Simulation summary

The (100) facet of magnesium iridium silicide (Mg₂Ir₂Si) in P4/mbm (6.1 Å film) was studied in DFT-r2SCAN, where its mean distance to the nearest neighbour equals 2.443 Å, its distance between the film's outermost nuclei equals 5.125 Å and its shortest distance between two atoms equals 2.220 Å.
MgY4Rh5 in P4/mmm was studied in DFT-HSE06, where its density of states within about 0.4 eV of the Fermi level equals 0.290 states/eV per atom.
Within DFT-r2SCAN, Si substituting for Al in Ca5Ag2Al in Fmmm (1 in 4) is found to have a density of states within about 0.4 eV of the Fermi level of 0.630 states/eV per atom.
Within MACE-MPA-0 (machine-learned potential), CaY₂Pd intermetallic in P4/mmm is found to have a bulk modulus of 37 GPa.
Within DFT-HSE06, Au substituting for B in CuBS2 in I-42d (1 in 8) is found to have a calculated widest gap near the Fermi level of 2.550 eV, a calculated gap between filled and empty levels of 0.000 eV and a largest spin moment on one atom of 0.000 μB. Experimentally, CuBS2 (I-42d) has an optical gap of 3.61 eV (at an unstated temperature, by diffuse reflectance, on a powder).
Fe replacing Cr (FeCr) in CrAl intermetallic in Fd3̄m (1 in 16) was studied in mBEEF (remark: doubtful), where its largest spin moment on one atom equals 3.175 μB.
Cd6MgZnS6Se2 in Fmm2 was studied in DFT-r2SCAN, where its hole mass (harmonic mean over directions) equals 0.393 m_e and its energy of mixing from Cd3ZnS3Se and Cd3MgS3Se in the Pmm2 structure equals -0.321 meV/atom.
Within r2SCAN+rVV10, the (100) surface of Ca2PtO4 in Pbam (5.7 Å film) is found to have a calculated smallest direct gap of 0.651 eV.
Ba2Sc2Cu2Te3Se3 in Cm was studied in DFT-r2SCAN, where its energy of formation equals -1.53 eV/atom.
Within rVV10, a neutral Sn interstitial (Snᵢ) in tin sesquiselenide (Sn₂Se₃) in R3̄m (35-atom cell, Sn-rich) is found to have a defect formation energy of 0.81 eV.
The (100) facet of lead cadmium zinc selenide (PbCdZn₂Se₄) in I4̄ (12.2 Å film) was studied in vdW-DF2 (remark: doubtful: it includes the strain energy of another functional's geometry), where its surface energy equals 0.55 J/m2.
Within DFT-r2SCAN, the Mg₂SnSiAs₄ (100) surface in I4̄ (15.0 Å film) is found to have a calculated band gap of 1.32 eV.
Within SOGGA, Pd₂Ni intermetallic in Immm is found to have a calculated band gap of 0.00 eV.
The (111) surface of K2VBr6 in Fm-3m (5.9 Å film) was studied in HISS, where its largest spin moment on one atom equals 1.110 μB.
barium manganese rhodium phosphide (BaMnRhP₂) in I4̄m2 was studied in MACE-MPA-0 (machine-learned potential), where its shear modulus (Hill average) equals 36.84 GPa, its Young's modulus (Hill average) equals 92.46 GPa, its elastic constant C11 equals 141.9 GPa, its elastic constant C12 equals 34.73 GPa, its elastic constant C13 equals 44.25 GPa and its elastic constant C33 equals 67.26 GPa.
Neutral Ga on the Al site (GaAl) (site 3 of 4) in indium gallium aluminum phosphide (In₂GaAl₄P₇) in Cm (28-atom cell, from the pure elements) was studied in DFT-HSE06 (remark: doubtful: it includes the strain energy of another functional's geometry), where its defect formation energy equals 0.46 eV.